DFT results

Task: estimate the r²SCAN result for Zn2AuHf2 (P4/mbm).
Answer: computed bandgap energy 0.0 eV

Q: What does r²SCAN+U give for PuTlCsO4 (Imma)?
A: The computed bandgap energy is 1.4 eV.

Q: What does HSE give for PtLa3O7 (Cmcm)?
A: The computed bandgap energy is 0.6 eV.

Task: estimate the HSE result for C15H26Br2N2Zn (P1).
Answer: computed bandgap energy 6.0 eV

Q: What does r²SCAN give for Sn8Ag2Ir (P-1)?
A: The computed bandgap energy is 0.0 eV.

Task: estimate the HSE result for PdPtAuTe4 (Imma).
Answer: computed bandgap energy 0.0 eV

Task: estimate the r²SCAN+U result for TiW(PO4)3 (R3c).
Answer: computed bandgap energy 1.7 eV

Task: estimate the HSE result for Y2H2BrCl3 (P3m1).
Answer: computed bandgap energy 5.1 eV

Task: estimate the HSE result for GaCoIr2 (P4/mmm).
Answer: computed bandgap energy 0.0 eV

Q: What does HSE give for C14H18I2N2P2 (P21)?
A: The computed bandgap energy is 2.8 eV.

Task: estimate the HSE result for CrZr2S4 (C2/m).
Answer: computed bandgap energy 0.0 eV

Task: estimate the HSE result for NiAsTe (Pmn21).
Answer: computed bandgap energy 0.0 eV

Task: estimate the HSE result for C8H7Co2O6P (Cc).
Answer: computed bandgap energy 3.8 eV

Q: What does r²SCAN give for WTaN (P4/nmm)?
A: The computed bandgap energy is 0.0 eV.

Task: estimate the HSE result for In2Sr3Ge2 (Immm).
Answer: computed bandgap energy 0.0 eV

Task: estimate the HSE result for SmRbGeSe4 (P212121) (remark: 4f levels left out).
Answer: computed bandgap energy 2.5 eV
In experiments on it, the band gap is 2.2 eV.

Q: What does HSE give for ReY2O5 (I4/m)?
A: The computed bandgap energy is 2.0 eV.

Q: What does HSE give for Sr3CoInO6 (R-3c)?
A: The computed bandgap energy is 4.3 eV.

Q: What does HSE give for Np2LaLi3S6 (C2/m)?
A: The computed bandgap energy is 1.7 eV.

Task: estimate the HSE result for VSi2O6 (C2/c).
Answer: computed bandgap energy 2.6 eV

Q: What does HSE give for BaLiSF (P4/nmm)?
A: The computed bandgap energy is 4.6 eV.

Task: estimate the HSE result for MnCsICl6 (C2).
Answer: computed bandgap energy 1.4 eV

Q: What does r²SCAN give for Li2BaAl2Ge2 (R-3m)?
A: The computed bandgap energy is 0.0 eV.

Task: estimate the GW (G₀W₀@r²SCAN) result for type-II clathrate Ge.
Answer: computed bandgap energy 1.4 eV

Q: What does r²SCAN+U give for TiCo2Sr3O9 (C2)?
A: The computed bandgap energy is 0.0 eV.

Q: What does HSE give for C16H18ClNO2S (P-1)?
A: The computed bandgap energy is 4.7 eV.

Q: What does HSE give for Ba2PrRuO6 (C2/m) (remark: 4f levels left out)?
A: The computed bandgap energy is 2.4 eV.

Q: What does HSE give for UCu2Ca2S5 (C2/m)?
A: The computed bandgap energy is 1.6 eV.

Q: What does HSE give for TeS2O8 (C2/m)?
A: The computed bandgap energy is 3.1 eV.

Task: estimate the r²SCAN result for Pt3Sr7 (Pnma).
Answer: computed bandgap energy 0.0 eV

Q: What does HSE give for Fe2ZrSiC (Cmcm)?
A: The computed bandgap energy is 0.0 eV.

Q: What does HSE give for NaRb2AsBr6 (P21/c)?
A: The computed bandgap energy is 3.4 eV.